| formula | space group | case | experiment | method | remark | result |
|---|---|---|---|---|---|---|
| SnCaCl4 | C2/m, no. 12 | lattice fixed to that of CaSnBr4 | - | DD-RSH-CAM | - | theoretical minimum vertical band gap 5.435 eV |
| Rb2SeCl4Br2 | I4/mmm, no. 139 | - | - | DFT (PBEsol) | - | theoretical minimum vertical band gap 2.414 eV |
| Sc2LiNaS4 | P3m1, no. 156 | biaxially strained by -4.5% in the (0001) plane, cell otherwise fixed | - | HSE06 hybrid DFT | - | theoretical minimum vertical band gap 3.257 eV; hole effective mass mh* harmonically averaged over directions 0.468 m0; strain energy per atom 44.07 meV/atom; mean biaxial stress (tension positive) -8.835 GPa |
| CuYP2Te6 | P-31c, no. 163 | - | - | HSE06+D3(BJ) | - | theoretical minimum vertical band gap 1.044 eV |
| Cu2BaGeS4 | I-42m, no. 121 | - | Cu2BaGeS4 (P3121): band gap = 2.47 eV (powder) | LDA (VWN) | - | theoretical minimum vertical band gap 0.935 eV |
| HfLi2K2S4 | C2/m, no. 12 | - | - | HISS | - | theoretical minimum vertical band gap 2.909 eV; isotropic shear modulus μ (Hill approximation) 25.40 GPa; VRH Young's modulus 63.14 GPa; Voigt-Reuss-Hill Poisson ratio ν_VRH 0.243; aggregate compressional wave velocity VP 4.652 km s⁻¹; transverse elastic wave velocity in the polycrystal 2.711 km s⁻¹ |
| Ca2Sr2P2Se | I4/mmm, no. 139 | at a pressure of 1 GPa | - | r2SCAN meta-GGA | - | theoretical minimum vertical band gap 1.112 eV |
| C2H7N3O2 | P-1, no. 2 | - | - | PBEsol+D3(BJ) | - | theoretical minimum vertical band gap 3.781 eV |
| Ca3BaO4 | Cmmm, no. 65 | - | - | HSE06 hybrid DFT | - | theoretical minimum vertical band gap 4.394 eV; isotropic shear modulus μ (Hill approximation) 60.20 GPa; VRH Young's modulus 150.1 GPa; Voigt-Reuss-Hill Poisson ratio ν_VRH 0.247; aggregate compressional wave velocity VP 6.493 km s⁻¹; transverse elastic wave velocity in the polycrystal 3.764 km s⁻¹ |
| tetragonal scheelite BiVO4 | I41/a | - | - | HSE06 hybrid DFT | - | theoretical minimum vertical band gap 3.475 eV; hole effective mass mh* harmonically averaged over directions 1.101 m0 |
| delafossite copper scandium oxide | R-3m, no. 166 | - | optical gap = 3.88 eV (3-layer polytype, powder, UV-vis absorption spectra) | HSE06 hybrid DFT | - | theoretical minimum vertical band gap 3.684 eV; isotropic shear modulus μ (Hill approximation) 50.34 GPa; VRH Young's modulus 135.5 GPa; elastic constant C11 227.7 GPa; elastic constant C12 70.67 GPa; elastic constant C13 97.00 GPa |
| LuHO2 | P21/m | - | - | HSEsol | - | theoretical minimum vertical band gap 5.487 eV |
| Zn2Cd2Se3Te | C2, no. 5 | under biaxial strain of -0.5% in the (001) plane | - | GW (G0W0 from r2SCAN) | - | theoretical minimum vertical band gap 1.751 eV |
| C6Cl4S4 | P21/c, no. 14 | uniaxially strained by +1.2% along [001] | - | HSE06+D3(BJ) | - | theoretical minimum vertical band gap 2.027 eV; hole effective mass mh* harmonically averaged over directions 2.606 m0; strain energy per atom -0.060 meV/atom; σ (uniaxial, tension positive) 0.028 GPa |
| NaAlSe2 | I4/mcm | - | - | DD-r2SCANH | - | theoretical minimum vertical band gap 4.307 eV |
| C8H7ClO2Ru | P-1, no. 2 | at a pressure of 2 GPa | - | HSE06+D3 | - | theoretical minimum vertical band gap 4.022 eV |
| Ga6NP5 | P3m1, no. 156 | - | - | HSE06 hybrid DFT | - | theoretical minimum vertical band gap 0.451 eV |
| CdLaCsTe3 | Cmcm, no. 63 | ε = +1.5% along [100], all other strain components zero | - | HSE06 hybrid DFT | - | theoretical minimum vertical band gap 2.510 eV; strain energy per atom 1.059 meV/atom; σ (uniaxial, tension positive) 0.614 GPa |
| V2MgO2F8 | C2/m, no. 12 | at a pressure of 1 GPa | - | r2SCANh | - | theoretical minimum vertical band gap 4.639 eV |
| SnCaC2O6 | R-3, no. 148 | biaxially strained by +3% in the (0001) plane, cell otherwise fixed | - | DFT (PBEsol) | - | theoretical minimum vertical band gap 3.653 eV |
| strontium aluminum niobate | P4/mmm, no. 123 | uniaxially strained by +2% along [001] | - | DFT-LDA | - | theoretical minimum vertical band gap 1.277 eV |
| MnZrO4 | P21/c, no. 14 | at a pressure of 6 GPa | - | WC | - | theoretical minimum vertical band gap 1.001 eV |
| rhombohedral BiFeO3 | R3c | +6.75% shear strain between [1-100] and [0001] | - | DFT-LDA | - | theoretical minimum vertical band gap 1.032 eV |
| HfPtS4 | P-3m1 | - | - | B3PW91 | - | theoretical minimum vertical band gap 2.394 eV |
| SnNa2MgS4 | I-4, no. 82 | - | - | MGGAC | - | theoretical minimum vertical band gap 3.584 eV |
| NbTaSrBa3O9 | P3m1, no. 156 | under biaxial strain of +3% in the (0001) plane | - | HSE06 hybrid DFT | - | theoretical minimum vertical band gap 4.507 eV; mean biaxial stress (tension positive) 5.390 GPa |
| C4H10N2O4 | P21/c, no. 14 | - | - | sX-LDA | doubtful: the result may have an error that comes from the set-up or the analysis | theoretical minimum vertical band gap 4.623 eV |
| KRbS5 | Cm, no. 8 | lattice fixed to that of RbKSe5 | - | r2SCANh | - | theoretical minimum vertical band gap 2.101 eV |
| CdPbSTe | R3m, no. 160 | at a pressure of 1.5 GPa | - | r2SCAN meta-GGA | - | theoretical minimum vertical band gap 0.898 eV |
| Zn2Mg2Se3Te | P3m1, no. 156 | lattice fixed to that of Cd2Zn2Se3Te | - | DFT (PBEsol) | - | theoretical minimum vertical band gap 0.570 eV |
| BiTaLi6O8 | Fmm2, no. 42 | uniaxially strained by -2% along [010] | - | GW (G0W0 from PBEsol) | - | theoretical minimum vertical band gap 4.320 eV |
| C8H26Al2N4 | P-1, no. 2 | at a pressure of 3 GPa | - | HSE06+D3(BJ) | - | theoretical minimum vertical band gap 5.258 eV; hole effective mass mh* harmonically averaged over directions 2.832 m0 |